{"compound": "Cs", "space_group": "Fm-3m", "method": "PBE0", "lattice parameter a [Å]": 7.872}
{"compound": "LiCa3OsO6", "space_group": "#167", "method": "MS2", "m_spin(Os) [μB]": 1.27, "measured": "ordered moment 2.2 μB (for Os, neutron powder diffraction)"}
{"compound": "cubic yttrium(III) oxide", "space_group": "#206", "method": "HSE06", "bulk modulus B_0 [GPa]": 149, "measured": "bulk modulus 146 GPa (powder, equation of state)"}
{"compound": "beta-pyrochlore CsOs2O6", "method": "LDA", "V/N [Å³/atom]": 14}
{"compound": "orthorhombic calcium metatantalate", "method": "r²SCAN0", "calculated bandgap [eV]": 6.3, "measured": "CaTa2O6 (phase not stated): band gap 4.0 eV"}
{"compound": "hexagonal perovskite Ba5Nb4O15", "method": "HSE06", "remark": "of the electrons alone, at long wavelengths", "refractive index": 2.09, "birefringence δ": 0.121}
{"compound": "bismuth orthoniobate (BiNbO4)", "space_group": "#52", "method": "B3LYP", "V/N [Å³/atom]": 15, "measured": "volume 13.83 Å³/atom (diffraction)"}
{"compound": "bismuthinite (Bi2S3)", "space_group": "Pnma", "method": "AM05", "remark": "without LO-TO splitting", "top zone-centre optical mode [cm⁻¹]": 292}
{"compound": "orthorhombic calcium zirconium oxide", "method": "PBEsol", "bulk modulus B_0 [GPa]": 160, "measured": "bulk modulus 154 GPa (GdFeO3-type perovskite, isothermal, from high-pressure compression)"}
{"compound": "cubic perovskite caesium calcium chloride", "space_group": "#221", "method": "revPBE+D3", "V/N [Å³/atom]": 32}
{"compound": "Hg3AsS4Br", "space_group": "#186", "method": "PBE0", "calculated bandgap [eV]": 3.2, "measured": "optical gap 2.43 eV (taken as an indirect gap, at room temperature, from a Tauc plot of absorption, on a single crystal)"}
{"compound": "zircon-type yttrium orthoarsenate", "space_group": "#141", "method": "HSEsol", "lattice parameter a [Å]": 7.009, "unit-cell parameter c [Å]": 6.242, "measured": "a = 7.039, c = 6.272 Å (chernovite, single crystal)"}
{"compound": "brucite (magnesium dihydroxide)", "method": "LDA", "polycrystalline shear modulus G [GPa]": 51.1, "tensile modulus (isotropic) [GPa]": 124, "aggregate Poisson's ratio": 0.214, "elastic constant C11 [GPa]": 186, "elastic constant C12 [GPa]": 54.4, "elastic constant C13 [GPa]": 22.9, "measured": "shear modulus 35.8 GPa (Brillouin elastic constants), C11 156.7 GPa (brucite, trigonal, single crystal, 300 K, Brillouin scattering), C12 44.4 GPa (brucite (CdI2-type, trigonal), single crystal, 300 K, Brillouin spectroscopy), C13 12 GPa (brucite, trigonal, single crystal, 300 K, Brillouin scattering)"}
{"compound": "zinc-blende indium(III) antimonide", "space_group": "#216", "method": "optB88-vdW", "V/N [Å³/atom]": 36, "measured": "volume 33.85 Å³/atom (diffraction)"}
{"compound": "tetraboron carbide (B4C)", "space_group": "#8", "system": "on the r2SCAN structure", "method": "r²SCAN with independent particles and HSE06's gap, at 589 nm", "refractive index": 2.66, "birefringence δ": 0.0557, "measured": "B4C (R-3m): refractive index 3.19 (at 18500 nm)"}
{"compound": "samarium orthophosphate (SmPO4)", "space_group": "#14", "method": "revPBE+D3", "optical permittivity ε_opt": 3.50}
{"compound": "holmium manganite (HoMnO3)", "space_group": "#185", "method": "PBE", "elastic constant C33 [GPa]": 314, "elastic constant C44 [GPa]": 91.9, "elastic constant C66 [GPa]": 56.5}
{"compound": "diamond cubic elemental silicon", "method": "HSEsol", "highest vibrational frequency at Γ including longitudinal-transverse optical splitting [cm⁻¹]": 532, "measured": "zone-centre LO phonon 520 cm⁻¹ (Raman scattering)"}
{"compound": "kagome Fe3Sn2", "space_group": "R-3m", "method": "PBE", "m_spin(Fe) [μB]": 2.16, "measured": "ordered moment 2.1 μB (single crystal, for Fe, 5 K, saturation magnetization per Fe)"}
{"compound": "Li2Pt3B", "space_group": "P4332", "method": "PBE0", "V/N [Å³/atom]": 13, "measured": "volume 12.84 Å³/atom (diffraction)"}
{"compound": "alpha-dysprosium sesquisulfide", "method": "HSEsol", "remark": "4f levels left out", "calculated minimum direct energy gap [eV]": 1.33, "measured": "band gap 1.77 eV (orthorhombic)"}
{"compound": "BaLa2In2Se7", "space_group": "Pbam", "method": "PBEsol", "calculated minimum direct energy gap [eV]": 0.61}
{"compound": "SrAuSi3", "space_group": "#107", "method": "BEEF-vdW", "longitudinal wave velocity v_l [km s⁻¹]": 4.54, "shear wave velocity [km s⁻¹]": 2.46, "Debye temp. [K]": 301, "measured": "Debye temperature 410 K (polycrystal, calorimetric, low-temperature specific heat)"}
{"compound": "frankdicksonite (barium difluoride)", "method": "revPBE+D3", "lattice parameter a [Å]": 6.255, "measured": "a = 6.199 Å (fluorite)"}